Simulation summary

Compound & Space group & System & Functional & Remark & Calculated bandgap energy [eV] & lab value \\
\hline
CsMgF3 & Pm-3m & - & GW (G₀W₀@PBE) & - & 10.22 & - \\
ordered Sn$_{0.5}$Ge$_{0.5}$Se$_{0.875}$Te$_{0.125}$ & Pm, No. 6 & under uniaxial strain of +3% in the [100] direction, other dimensions fixed & HSE06@PBE & - & 1.19 & - \\
ordered GaTe$_{0.5}$Se$_{0.5}$ & P-6m2, No. 187 & at a pressure of 2 GPa & PBE+D3(BJ) & doubtful: the gap is so narrow that the bands may be crossed or inverted & 0.14 & GaTe0.5Se0.5 (alloy, monoclinic, C2/m): band gap = 1.8 eV (nanostructure, photoluminescence) \\
Y$_{3}$NaS$_{3}$TeSe & P-6, No. 174 & - & HSE06@PBE & - & 2.16 & - \\